formula	space group	theory	remark	result	experimental value
hexagonal La2MnCd2P4	P6_3/mmc	r2SCAN meta-GGA	-	maximum magnetic moment on an individual atom 4.14 Bohr magnetons; magnetisation μ_0M 0.00 T; energy by which FM order is favored over the best competing order -64 meV per magnetic atom	-
tetragonal Tb4Fe2Ni2C4H	P4_2/mmc	r2SCAN meta-GGA	4f moments left out	maximum magnetic moment on an individual atom 1.79 Bohr magnetons; magnetisation μ_0M 0.07 T; magnitude of the spin polarisation of the Fermi-level density of states 11 %; energy by which FM order is favored over the best competing order -14 meV per magnetic atom	-
monoclinic CrReO4	C2/m	r2SCAN+U	-	maximum magnetic moment on an individual atom 2.34 Bohr magnetons; magnetisation μ_0M 0.00 T; magnitude of the spin polarisation of the Fermi-level density of states 0.00 %; energy by which FM order is favored over the best competing order -31 meV per magnetic atom	ordered moment = 1.91 μB (for Cr, 2 K, neutron powder diffraction)
trigonal Sr3WCr2MnCu2	P-3m1	r2SCAN meta-GGA	-	maximum magnetic moment on an individual atom 3.85 Bohr magnetons; magnetisation μ_0M 0.00 T; magnitude of the spin polarisation of the Fermi-level density of states 0.00 %	-
trigonal Ba2CrRuO6	P-3m1	r2SCAN meta-GGA	-	maximum magnetic moment on an individual atom 2.16 Bohr magnetons; magnetisation μ_0M 0.00 T; energy by which FM order is favored over the best competing order -301 meV per magnetic atom	-
CuAu2TiSe4	P-3	r2SCAN+rVV10	-	maximum magnetic moment on an individual atom 0.05 Bohr magnetons; magnetisation μ_0M 0.01 T; magnitude of the spin polarisation of the Fermi-level density of states 8 %	-
monoclinic Ba2CoO4	P2_1/c	r2SCAN+U	-	maximum magnetic moment on an individual atom 2.94 Bohr magnetons; magnetisation μ_0M 0.00 T; energy by which FM order is favored over the best competing order -9 meV per magnetic atom	ordered moment = 2.69 μB (monoclinic, single crystal, for Co, 5 K, single-crystal neutron diffraction)
TiSbSe3	Pnma	r2SCAN+rVV10	the magnetic order is undecided	maximum magnetic moment on an individual atom 0.78 Bohr magnetons; magnetisation μ_0M 0.10 T; magnitude of the spin polarisation of the Fermi-level density of states 100 %; energy by which FM order is favored over the best competing order 1.1 meV per magnetic atom	-
triclinic Bi2CuCoO6	P1	HSE06+D3	-	maximum magnetic moment on an individual atom 1.08 Bohr magnetons; magnetisation μ_0M 0.00 T; energy by which FM order is favored over the best competing order -3 meV per magnetic atom	-
rhombohedral LaIBr	R3m	r2SCAN+D4	the magnetic order is undecided	maximum magnetic moment on an individual atom 0.34 Bohr magnetons; magnetisation μ_0M 0.10 T; energy by which FM order is favored over the best competing order 0.0 meV per magnetic atom	-
tetragonal Sc3N	I4/mmm	r2SCAN meta-GGA	the magnetic order is undecided	maximum magnetic moment on an individual atom 0.61 Bohr magnetons; magnetisation μ_0M 0.28 T; magnitude of the spin polarisation of the Fermi-level density of states 32 %; energy by which FM order is favored over the best competing order 0.0 meV per magnetic atom	-
tetragonal IrO3(NO2)2	P4_2/mnm	r2SCAN+rVV10	the magnetic order is undecided	maximum magnetic moment on an individual atom 0.33 Bohr magnetons; magnetisation μ_0M 0.00 T; magnitude of the spin polarisation of the Fermi-level density of states 0.00 %; energy by which FM order is favored over the best competing order -1 meV per magnetic atom	-
CuPt2ScO6	P-1	r2SCAN meta-GGA	the magnetic order is undecided	maximum magnetic moment on an individual atom 0.67 Bohr magnetons; magnetisation μ_0M 0.01 T; magnitude of the spin polarisation of the Fermi-level density of states 5 %; energy by which FM order is favored over the best competing order -1 meV per magnetic atom	-
LaF	C2	r2SCAN meta-GGA	the magnetic order is undecided	maximum magnetic moment on an individual atom 0.22 Bohr magnetons; magnetisation μ_0M 0.01 T; magnitude of the spin polarisation of the Fermi-level density of states 2 %; energy by which FM order is favored over the best competing order 3 meV per magnetic atom	-
tetragonal TiNb2Fe4Sn	P4/mmm	r2SCAN meta-GGA	-	maximum magnetic moment on an individual atom 2.34 Bohr magnetons; magnetisation μ_0M 0.00 T; magnitude of the spin polarisation of the Fermi-level density of states 0.00 %	-
orthorhombic MnGeS3	C222_1	r2SCAN meta-GGA	-	maximum magnetic moment on an individual atom 4.13 Bohr magnetons; magnetisation μ_0M 0.00 T; energy by which FM order is favored over the best competing order -96 meV per magnetic atom	-
triclinic LaVS4	P-1	r2SCAN+rVV10	-	maximum magnetic moment on an individual atom 1.60 Bohr magnetons; magnetisation μ_0M 0.00 T; magnitude of the spin polarisation of the Fermi-level density of states 13 %	-
orthorhombic Ca2YP	Pnma	r2SCAN meta-GGA	-	maximum magnetic moment on an individual atom 0.32 Bohr magnetons; magnetisation μ_0M 0.00 T; magnitude of the spin polarisation of the Fermi-level density of states 0.00 %; energy by which FM order is favored over the best competing order -52 meV per magnetic atom	-
tetragonal CoAl2Se4	P-42c	r2SCAN+rVV10	-	maximum magnetic moment on an individual atom 2.37 Bohr magnetons; magnetisation μ_0M 0.00 T; energy by which FM order is favored over the best competing order -10 meV per magnetic atom	-
trigonal Os2FeAl	P-3m1	r2SCAN meta-GGA	-	maximum magnetic moment on an individual atom 2.78 Bohr magnetons; magnetisation μ_0M 0.00 T; magnitude of the spin polarisation of the Fermi-level density of states 0.00 %; energy by which FM order is favored over the best competing order -54 meV per magnetic atom	-
orthorhombic Bi2Ni2S5	Cmc2_1	r2SCAN+rVV10	-	maximum magnetic moment on an individual atom 1.34 Bohr magnetons; magnetisation μ_0M 0.00 T; energy by which FM order is favored over the best competing order -100 meV per magnetic atom	-
Gd4O5	Pbca	r2SCAN meta-GGA	-	maximum magnetic moment on an individual atom 6.90 Bohr magnetons; magnetisation μ_0M 0.00 T; energy by which FM order is favored over the best competing order -24 meV per magnetic atom	-
monoclinic Cr2RuSb6	P2_1/c	r2SCAN+rVV10	-	maximum magnetic moment on an individual atom 2.98 Bohr magnetons; magnetisation μ_0M 0.00 T; magnitude of the spin polarisation of the Fermi-level density of states 0.00 %; energy by which FM order is favored over the best competing order -94 meV per magnetic atom	-
trigonal LaTiRuO6	P312	r2SCAN+U	-	maximum magnetic moment on an individual atom 1.60 Bohr magnetons; magnetisation μ_0M 0.00 T; energy by which FM order is favored over the best competing order -8 meV per magnetic atom	-